1. U3Au4Ga4 in C2/m: r2SCAN ρ_calc 12.88 g/cm³, energy above the lowest-energy combination of other phases 38 meV per atom, cohesive energy per atom 4.18 eV atom⁻¹, electronic density of states at the Fermi level N(E_F) 0.63 per eV per atom
2. Cs4MgI6 in Im-3m: HSE06 computed bandgap energy 4.4 eV
3. CsZn4AsP2 in P4/mmm: HSE06 net magnetic moment μ 0.0 μB/atom
4. Bi2O3 in P42/mnm: HSE06 computed minimum vertical gap between the valence and conduction bands 1.81 eV; vs measured: Bi2O3 (β, tetragonal, P-421c): band gap 2.58 eV
5. K2Cu2GeS4 in C222: HSE06 ΔH_f -0.8 eV atom⁻¹
6. KCrO2 in R3m: PBE ρ_calc 4.16 g/cm³, energy above the lowest-energy combination of other phases 49 meV per atom, cohesive energy per atom 4.55 eV atom⁻¹
7. YPaW2N6 in Imm2: r2SCAN ρ_calc 10.71 g/cm³, cohesive energy per atom 6.70 eV atom⁻¹, electronic density of states at the Fermi level N(E_F) 0.37 per eV per atom
8. AgAuTe2 in P-3m1: r²SCAN+rVV10 net magnetic moment μ 0.0 μB/atom
9. LaWC2 in Pnma: r2SCAN ρ_calc 9.61 g/cm³, cohesive energy per atom 6.98 eV atom⁻¹, electronic density of states at the Fermi level N(E_F) 0.29 per eV per atom
10. KCrTiF6 in P4mm: r²SCAN+U net magnetic moment μ 0.0 μB/atom
11. SrSiN2 in Ima2: a learned potential, on a structure that the potential relaxed and DFT didn't volume after relaxation with a machine-learning interatomic potential instead of DFT 13.11 Å3/atom, MLIP formation energy (MLIP-relaxed structure, no DFT relaxation) -1.241 eV atom⁻¹, MLIP energy above competing phases (MLIP-relaxed structure, no DFT relaxation) 103 meV per atom; vs measured: SrSiN2 (P21/c): volume 13.81 Å³/atom (diffraction)
12. FeP2O7 in P21: r2SCAN ρ_calc 3.11 g/cm³, cohesive energy per atom 5.13 eV atom⁻¹
13. half-Heusler LiMgBi: HSE06 ΔH_f -0.5 eV atom⁻¹
14. Th5As6Br2 in C2: HSE06 computed bandgap energy 0.0 eV
15. ordered Cs0.5K0.5Te in Fm-3m: PBE net magnetic moment μ 0.4 μB/atom
16. Ca4As3 in I-43d, spin-unpolarized: PBE cell volume per atom 26 Å3/atom; vs measured: Ca4As3 (Pbam): volume 25.64 Å³/atom (150 K, diffraction)
17. Rb2CuSbCl6 in Fm-3m: r²SCAN+rVV10 ρ_calc 3.55 g/cm³, energy above the lowest-energy combination of other phases 19 meV per atom, cohesive energy per atom 3.16 eV atom⁻¹
18. RbMnAs in P4/nmm: r²SCAN+rVV10 ρ_calc 4.58 g/cm³, energy above the lowest-energy combination of other phases -153 meV per atom, cohesive energy per atom 3.11 eV atom⁻¹
19. CaSi(BO3)2 in Ibam: PBE cell volume per atom 12 Å3/atom
20. TlCuSb2Te4 in Cmc21: HSE06 computed minimum vertical gap between the valence and conduction bands 0.59 eV
21. Mn5Br12 in P1: r²SCAN+U+rVV10 (remark: the magnetic order is undecided) net magnetic moment μ 1.4 μB/atom
22. CoF3 in I41/a: r²SCAN+U ρ_calc 2.90 g/cm³; vs measured: CoF3 (phase not stated): density 3.88 g/cm³ (hexagonal crystals)
23. K2BaSrAs2 in Pmn21: r²SCAN+rVV10 ΔH_f -1.0 eV atom⁻¹
24. KHgSb in P63/mmc: HSE06 ρ_calc 5.66 g/cm³, energy above the lowest-energy combination of other phases -98 meV per atom